Na4AsBr (I4/mmm) (-3% biaxial strain in the (001) plane) was studied in LDA (remark: without LO-TO splitting), where its highest Γ-point phonon frequency equals 239 cm⁻¹.

Within WC, monoclinic MnFe₇ (No. 10) is found to have a DOS near EF (about ±0.2 eV) of 0.977 states/eV per atom, a spin polarization near the Fermi level of 45.01 % and a maximum local spin moment of 2.294 Bohr magnetons.

monoclinic gallium(III) oxide was studied in PET-OMat-S+D3(BJ) (machine-learned potential), where its volume equals 11 Å³ per atom. When it is measured, the volume is 10.44 Å³/atom (273 K, diffraction).

Within GGA-PBEsol, MnIrGa2 (P4/mmm) (-1% uniaxial strain along [100]) is found to have a DOS near EF (about ±0.2 eV) of 0.381 states/eV per atom, an average Fermi velocity of 5.719 10⁵ m/s, a spin polarization near the Fermi level of -12.91 %, a maximum local spin moment of 2.388 Bohr magnetons, a strain energy of 0.908 meV/atom and a uniaxial stress (tension positive) of -2.167 GPa.